Ba2Fe3LaO8 (P4/mmm) was studied in r²SCAN+U, where its calculated Eg (direct) equals 1.69 eV.
Within r²SCAN+rVV10, Al2As3Ga (Cmc21) is found to have a net magnetization of 0.00 μ_B/atom.
A neutral Te vacancy in Ba3Sr6In2As6Te3 (Aem2) (Te-rich) was studied in r²SCAN+rVV10, where its formation enthalpy equals 4.17 eV.
Li2LaAlO4 (I-42m) was studied in PBEsol ΔSCF, scaled to measurement, where its estimated E_abs (Ce³⁺, lowest 4f→5d) equals 3.33 eV.
Ir15La16O48Tl (P-1) was studied in r²SCANh, where its E_form equals -2.27 eV per atom.
Within HSE06, on the structure from r²SCAN+U, BaSrNi4V4O16 (I-4c2) is found to have an ion-clamped dielectric constant from the HSE06 hybrid functional of 4.22.
Within the study of adsorption in HSE06+D4 (starting from r²SCAN's structures), the (001) face of Pd4TiZn3 (P21/m) (slab: large) is found to have an E_ads(O) from HSE06+D4 of 1.03 eV, a CO adsorption energy (HSE06+D4) of -1.06 eV and a HSE06+D4 adsorption energy difference ΔE_O* − ΔE_CO* of 2.09 eV.
Within r2SCAN meta-GGA, the (11-22) face of AgIn3Zr5 (P63/mcm) is found to have a workfunction of 4.00 eV.